Simulation summary

1. HfVWC2 (R3m): r²SCAN formation energy from the elements -0.52 eV/atom
2. α-quartz SiO2 (P3121), +2% biaxial strain in the (0001) plane: PBE+D3(BJ) average electron effective mass 0.51 m_0; vs measured: SiO2 (amorphous): electron mass 0.5 m_e (film, tunnelling effective mass, thermally grown thin oxide, Fowler-Nordheim tunnelling)
3. RbAuTe (P63/mmc): GGA-PBEsol (remark: without LO-TO splitting) highest-frequency Γ mode without LO–TO splitting 118 cm^-1
4. Tl2SiF6 (Fm-3m): GGA-PBE calculated E<sub>g</sub> (direct) 4.922 eV
5. TiAgNiAl (P4mm), on the lattice of TiRuNiAl: WC density of states N(E) averaged over approximately E<sub>F</sub> ± 0.2 eV 0.648 states/eV per atom, Fermi-surface average of v<sub>F</sub> 3.207 10⁵ m/s
6. aluminum arsenide: r²SCAN calculated E<sub>g</sub> (direct) 2.636 eV; vs measured: smallest direct gap 3.1 eV
7. Ca2PbN2 (I4/mmm, No. 139): GGA-PBEsol formation energy from the elements -0.51 eV/atom
8. Zr<sub>3</sub>ScN<sub>4</sub> (Pm-3m, No. 221): GGA-PBEsol calculated E<sub>g</sub> 0.00 eV
9. Nb4Fe4Sb3As (P-43m): GGA-PBEsol (remark: doubtful) mean high-frequency relative permittivity 23.86, isotropically averaged refractive index n(λ → ∞) 4.885
10. MgZnSe<sub>2</sub> (P3m1, No. 156), (0001)-plane biaxial strain: -1.5%: LDA average electron effective mass 0.13 m_0
11. TaTiW<sub>2</sub> (P4/mmm, No. 123): r²SCAN frequency of the lowest Γ-point optical mode (negative values denote imaginary frequencies) 114.4 cm^-1
12. Hf2TiC3 (P-3m1): GGA-PBEsol density of states N(E) averaged over approximately E<sub>F</sub> ± 0.2 eV 0.147 states/eV per atom, Voigt–Reuss–Hill shear modulus 185.3 GPa, polycrystalline Young's modulus (Hill) 446.2 GPa, elastic modulus C<sub>11</sub> 493.3 GPa, elastic modulus C<sub>12</sub> 124.6 GPa, elastic modulus C<sub>13</sub> 137.4 GPa
13. Nb<sub>2</sub>HfCN<sub>2</sub> (I4/mmm, No. 139): PET-OMAD-S (machine-learned potential) atomic volume 11.0 Å³ per atom
14. Mg2Ag2SbAs (P-4m2): PET-OMAD-S (machine-learned potential) ΔE<sub>mix</sub> vs. F-43m MgAgSb and F-43m MgAgAs 9.423 meV atom⁻¹
15. rubidium azide (P4/mmm, No. 123), ε<sub>biax</sub> = +3% in the (100) plane, all other strains zero: GGA-PBEsol calculated E<sub>g</sub> 3.63 eV
16. Zn<sub>3</sub>HgTe<sub>4</sub> (P-43m, No. 215): GGA-PBEsol transverse sound velocity v<sub>t</sub> of the polycrystalline aggregate 1.798 km/s, θ<sub>D</sub>^el 193.9 K
17. VNbC (I-4m2, No. 119), using the VMoC cell parameters: r²SCAN density of states N(E) averaged over approximately E<sub>F</sub> ± 0.2 eV 0.778 states/eV per atom, polarization-averaged intraband plasma energy 3.527 eV, intraband plasma energy for polarisation parallel to the basal plane 3.952 eV, unscreened plasma frequency along c 2.466 eV, orientation-averaged ρλ product 11.38 10⁻¹⁶ Ω m², bulk resistivity × MFP, basal plane 9.061 10⁻¹⁶ Ω m²
18. AgCuSn2 (Pmm2), on the lattice of AgCuAl2: GGA-PBE (remark: doubtful) Fermi-surface average of v<sub>F</sub> 10.47 10⁵ m/s
19. cubic sodium antimonide: PBE+D3(BJ) atomic volume 25.2 Å³ per atom; vs measured: Na3Sb (P63/mmc): volume 29.48 Å³/atom (diffraction)
20. sodium bromide (Cmcm, No. 63), using the InBr cell parameters: GGA-PBEsol nearest-neighbor distance averaged over all atoms 2.831 Å, average of the 9 shortest interatomic distances from the Na site 3.472 Å
21. WMoN (I4<sub>1</sub>md, No. 109): GGA-PBEsol atomic volume 11.8 Å³ per atom
22. β-lithium aluminide, (001)-plane biaxial strain: +1%: GGA-PBE calculated E<sub>g</sub> 0.00 eV; vs measured: unstrained LiAl (NaTl type, Fd-3m): band gap 0 eV (metallic, no gap)
23. rock-salt RbF (Fm-3m): SCAN atomic volume 22.1 Å³ per atom; vs measured: volume 22.43 Å³/atom (diffraction)
24. rock-salt zinc sulfide: PW91 ΔE relative to the ZB phase 234.4 meV atom⁻¹
25. Al<sub>2</sub>AsP (P-4m2, No. 115), periodic 3/3 multilayer: PET-OMat-S+D3(BJ) (machine-learned potential) lattice thermal conductivity at 300 K, averaged over x, y and z 37.30 W/m·K, basal-plane (⊥ c) lattice thermal conductivity at T = 300 K 42.99 W/m·K, κ<sub>ph</sub> ∥ c at 300 K 25.92 W/m·K, orientation-averaged phonon thermal conductivity at 300 K for isotopically pure material 37.30 W/m·K
26. lithium arsenide (Fm-3m, No. 225): r²SCAN (remark: doubtful) calculated E<sub>g</sub> (direct) 3.321 eV
27. gallium arsenide, [110] axis strained by +2.4%, remaining dimensions unchanged: PET-OMAD-S (machine-learned potential) strain-induced change in total energy 4.751 meV atom⁻¹, longitudinal stress in uniaxial tension (+) or compression (−) 2.713 GPa
28. carbon (Fd-3m, No. 227): r²SCAN hole effective mass (harmonic mean over directions) 0.321 m_0; vs measured: hole mass 1.1 m_e (diamond, single crystal, 1e+16 carriers per cm³, 300 K, type IIb, p-type, optical)
29. CdHgSeTe (P3m1): PET-OMAD-S (machine-learned potential) Voigt–Reuss–Hill shear modulus 12.52 GPa, polycrystalline Young's modulus (Hill) 34.30 GPa, elastic modulus C<sub>11</sub> 60.43 GPa, elastic modulus C<sub>12</sub> 37.65 GPa, elastic modulus C<sub>13</sub> 31.32 GPa, elastic modulus C<sub>33</sub> 73.82 GPa
30. calcium oxide, pressure: 8 GPa: LDA K<sub>0</sub> 164 GPa; vs measured: CaO (halite, Fm-3m) at ambient pressure: bulk modulus 111 GPa (static compression)
31. cubic barium stannate: rigid-ion Morse (force field) atomic volume 14.0 Å³ per atom; vs measured: volume 13.87 Å³/atom (diffraction)
32. alpha-Sn (Fd-3m), at 1 GPa: r2SCAN+rVV10 calculated E<sub>g</sub> 0.00 eV; vs measured: Sn (α, Fd-3m) at ambient pressure: band gap 0.0 eV (300 K)